At the Stillinger-Weber (force field) level, Zn5S2Se2Te in Imm2 shows an arithmetic mean of the Voigt and Reuss shear moduli of 34.88 GPa, an E$_{Hill}$ of 92.32 GPa, a ν$_{VRH}$ of 0.324, a longitudinal sound speed in the polycrystalline material of 5.228 km s⁻¹, a polycrystalline transverse sound velocity of 2.670 km s⁻¹ and a Debye temperature derived from elastic moduli of 313.3 K.

At the MACE-MPA-0 (machine-learned potential) level, B$_3$N$_2$P in P3m1 shows an arithmetic mean of the Voigt and Reuss shear moduli of 135.1 GPa, an E$_{Hill}$ of 345.3 GPa, an elastic stiffness coefficient c$_{11}$ of 372.7 GPa, an elastic stiffness coefficient c$_{12}$ of 132.1 GPa, an elastic stiffness coefficient c$_{13}$ of 203.3 GPa and an elastic stiffness coefficient c$_{33}$ of 626.2 GPa.

According to GGA-PBE, Ge$_2$SnN$_4$ in Cc has an arithmetic mean of the Voigt and Reuss shear moduli of 70.19 GPa, an E$_{Hill}$ of 180.0 GPa and a frequency of the highest optical mode at Γ in the computed cell of 809.9 1/cm.

According to GGA-PBEsol, SnPb3Se4 in Pm-3m (remark: doubtful) has an arithmetic mean of the Voigt and Reuss shear moduli of 29.72 GPa, an E$_{Hill}$ of 75.49 GPa, a ν$_{VRH}$ of 0.270, a longitudinal sound speed in the polycrystalline material of 3.467 km s⁻¹, a polycrystalline transverse sound velocity of 1.946 km s⁻¹ and a Debye temperature derived from elastic moduli of 212.5 K.

At the PET-MAD-S 1.6 (machine-learned potential) level, cubic zirconium nitride shows an arithmetic mean of the Voigt and Reuss shear moduli of 132.2 GPa, an E$_{Hill}$ of 327.6 GPa, an elastic stiffness coefficient c$_{11}$ of 477.9 GPa, an elastic stiffness coefficient c$_{12}$ of 75.13 GPa, an elastic stiffness coefficient c$_{44}$ of 99.06 GPa and a ν$_{VRH}$ of 0.239. Measurements on it find a shear modulus of 157 GPa (cubic rocksalt), a Young's modulus of 510 GPa (fcc), a C11 of 471 GPa (rock salt), a C12 of 88 GPa (295 K, neutron scattering), a C44 of 138 GPa (295 K, neutron scattering) and a Poisson's ratio of 0.26.

At the PET-MAD-S 1.6 (machine-learned potential) level, Ca2Mg4AsN3 in Cm shows an arithmetic mean of the Voigt and Reuss shear moduli of 51.05 GPa, an E$_{Hill}$ of 126.9 GPa, a frequency of the highest optical mode at Γ in the computed cell of 518.0 1/cm, an enthalpy of mixing ΔH$_{mix}$ from the P$\bar{3}$m1 end members CaMg$_2$N$_2$ and CaMg$_2$As$_2$ of 143.1 meV/atom, a ν$_{VRH}$ of 0.243 and a longitudinal sound speed in the polycrystalline material of 6.921 km s⁻¹.

According to GGA-PBEsol, NiRu$_3$Al$_4$ in Im$\bar{3}$m has an arithmetic mean of the Voigt and Reuss shear moduli of 112.6 GPa, an E$_{Hill}$ of 286.3 GPa, a frequency of the highest optical mode at Γ in the computed cell of 381.1 1/cm, an enthalpy of mixing ΔH$_{mix}$ from the Pm$\bar{3}$m end members RuAl and NiAl of -40.23 meV/atom, a ν$_{VRH}$ of 0.271 and a longitudinal sound speed in the polycrystalline material of 6.871 km s⁻¹.

At the GFN1-xTB (tight binding) level, AlInGa4P3As3 in P1 shows an arithmetic mean of the Voigt and Reuss shear moduli of 31.51 GPa, an E$_{Hill}$ of 81.53 GPa, a frequency of the highest optical mode at Γ in the computed cell of 377.5 1/cm, a ν$_{VRH}$ of 0.294, an empirically estimated Vickers hardness of 4.758 GPa and a longitudinal sound speed in the polycrystalline material of 4.941 km s⁻¹.

According to Stillinger-Weber (force field), HgZnSSe in R3m has an arithmetic mean of the Voigt and Reuss shear moduli of 28.27 GPa, an E$_{Hill}$ of 74.82 GPa, an elastic stiffness coefficient c$_{11}$ of 110.9 GPa, an elastic stiffness coefficient c$_{12}$ of 51.19 GPa, an elastic stiffness coefficient c$_{13}$ of 48.56 GPa and an elastic stiffness coefficient c$_{33}$ of 117.2 GPa.

At the PET-OMat-S (machine-learned potential) level, Fe$_4$Pt$_3$Pd in Cmmm shows an arithmetic mean of the Voigt and Reuss shear moduli of 85.20 GPa, an E$_{Hill}$ of 221.4 GPa and a ν$_{VRH}$ of 0.299.

According to MACE-MPA-0 (machine-learned potential), TiGe$_2$O$_6$ in C2 has an arithmetic mean of the Voigt and Reuss shear moduli of 19.80 GPa, an E$_{Hill}$ of 46.78 GPa, a frequency of the highest optical mode at Γ in the computed cell of 861.9 1/cm, a ν$_{VRH}$ of 0.181, a longitudinal sound speed in the polycrystalline material of 3.946 km s⁻¹ and a polycrystalline transverse sound velocity of 2.462 km s⁻¹.

According to PET-MAD-S 1.6+D3(BJ) (machine-learned potential), CaCl2 in P-3m1 has an arithmetic mean of the Voigt and Reuss shear moduli of 9.98 GPa, an E$_{Hill}$ of 25.20 GPa and a ν$_{VRH}$ of 0.263.

According to Stillinger-Weber (force field), Hg$_2$TeS in P$\bar{4}$m2 has an arithmetic mean of the Voigt and Reuss shear moduli of 16.48 GPa, an E$_{Hill}$ of 44.65 GPa, an enthalpy of mixing ΔH$_{mix}$ from the F$\bar{4}$3m end members HgTe and HgS of 22.96 meV/atom, a ν$_{VRH}$ of 0.354, a longitudinal sound speed in the polycrystalline material of 3.022 km s⁻¹ and a polycrystalline transverse sound velocity of 1.435 km s⁻¹.

According to GGA-PBEsol, CsRbSnCl6 in F-43m has an arithmetic mean of the Voigt and Reuss shear moduli of 6.48 GPa, an E$_{Hill}$ of 16.41 GPa, a frequency of the highest optical mode at Γ in the computed cell of 296.4 1/cm, an enthalpy of mixing ΔH$_{mix}$ from the Fm$\bar{3}$m end members Rb$_2$SnCl$_6$ and Cs$_2$SnCl$_6$ of 1.459 meV/atom, a ν$_{VRH}$ of 0.268 and a longitudinal sound speed in the polycrystalline material of 2.447 km s⁻¹.

According to GGA-PBEsol, Al$_3$GaN$_2$P$_2$ in Pm (remark: doubtful) has an arithmetic mean of the Voigt and Reuss shear moduli of 55.91 GPa, an E$_{Hill}$ of 144.6 GPa, a ν$_{VRH}$ of 0.293, an empirically estimated Vickers hardness of 8.443 GPa, a longitudinal sound speed in the polycrystalline material of 7.544 km s⁻¹ and a polycrystalline transverse sound velocity of 4.079 km s⁻¹.

At the PET-OMat-S (machine-learned potential) level, Si5C3SnGe in Cm shows an arithmetic mean of the Voigt and Reuss shear moduli of 62.46 GPa, an E$_{Hill}$ of 151.3 GPa, a frequency of the highest optical mode at Γ in the computed cell of 921.8 1/cm, a ν$_{VRH}$ of 0.211, a longitudinal sound speed in the polycrystalline material of 6.491 km s⁻¹ and a polycrystalline transverse sound velocity of 3.927 km s⁻¹.

According to MACE-MPA-0 (machine-learned potential), LiLa$_5$Si$_4$ in Amm2 has an arithmetic mean of the Voigt and Reuss shear moduli of 25.81 GPa, an E$_{Hill}$ of 66.44 GPa and a frequency of the highest optical mode at Γ in the computed cell of 328.5 1/cm.

At the Stillinger-Weber (force field) level, Cd$_2$Zn$_2$Se$_3$S in Fmm2 shows an arithmetic mean of the Voigt and Reuss shear moduli of 32.65 GPa, an E$_{Hill}$ of 83.85 GPa, a frequency of the highest optical mode at Γ in the computed cell of 415.4 1/cm, an enthalpy of mixing ΔH$_{mix}$ from the P$\bar{4}$m2 end members CdZnS$_2$ and CdZnSe$_2$ of 3.603 meV/atom, a ν$_{VRH}$ of 0.284 and a longitudinal sound speed in the polycrystalline material of 4.512 km s⁻¹.

At the r2SCAN+rVV10 level, Cd2Al3CrS8 in R-3m shows an arithmetic mean of the Voigt and Reuss shear moduli of 35.98 GPa, an E$_{Hill}$ of 95.40 GPa, a largest atomic spin magnetic moment of 2.757 μ_B, an enthalpy of mixing ΔH$_{mix}$ from the Fd$\bar{3}$m end members CdCr$_2$S$_4$ and CdAl$_2$S$_4$ of -1.818 meV/atom, a ν$_{VRH}$ of 0.326 and a longitudinal sound speed in the polycrystalline material of 6.071 km s⁻¹.

At the GGA-PBEsol level, InAl$_2$As$_2$Sb in P3m1 shows an arithmetic mean of the Voigt and Reuss shear moduli of 27.60 GPa, an E$_{Hill}$ of 71.36 GPa, an elastic stiffness coefficient c$_{11}$ of 95.25 GPa, an elastic stiffness coefficient c$_{12}$ of 38.88 GPa and an elastic stiffness coefficient c$_{13}$ of 33.57 GPa.

At the rigid-ion Morse (force field) level, MnCoSn$_2$O$_6$ in R3 (remark: not the ground state) shows an arithmetic mean of the Voigt and Reuss shear moduli of 71.49 GPa, an E$_{Hill}$ of 184.2 GPa, a frequency of the highest optical mode at Γ in the computed cell of 753.2 1/cm and an enthalpy of mixing ΔH$_{mix}$ from the R32 end members CoSnO$_3$ and MnSnO$_3$ of -0.438 meV/atom.

At the PET-OMat-S (machine-learned potential) level, In$_2$GaAl$_3$SbAs$_5$ in Cm shows an arithmetic mean of the Voigt and Reuss shear moduli of 31.75 GPa, an E$_{Hill}$ of 80.00 GPa, a frequency of the highest optical mode at Γ in the computed cell of 334.5 1/cm, an enthalpy of mixing ΔH$_{mix}$ from the Cm end members In$_2$GaAl$_3$Sb$_6$ and In$_2$GaAl$_3$As$_6$ of 10.32 meV/atom, a ν$_{VRH}$ of 0.260 and an empirically estimated Vickers hardness of 4.795 GPa.

At the PET-OMat-S (machine-learned potential) level, Si$_7$Ge in P$\bar{4}$3m shows an arithmetic mean of the Voigt and Reuss shear moduli of 58.79 GPa, an E$_{Hill}$ of 143.0 GPa, a mixing energy relative to Si and Ge in the Fd$\bar{3}$m structure of 7.970 meV/atom, a ν$_{VRH}$ of 0.216, an empirically estimated Vickers hardness of 8.877 GPa and a longitudinal sound speed in the polycrystalline material of 7.767 km s⁻¹.

According to r2SCAN+D3(BJ), selenium (Se) in C2 has an arithmetic mean of the Voigt and Reuss shear moduli of 10.80 GPa, an E$_{Hill}$ of 27.28 GPa and a ν$_{VRH}$ of 0.263. When Se (amorphous) is measured, the shear modulus is 3.76 GPa (ultrasonic sound velocity), the Young's modulus is 9.86 GPa (ultrasonic sound velocity) and the Poisson's ratio is 0.323.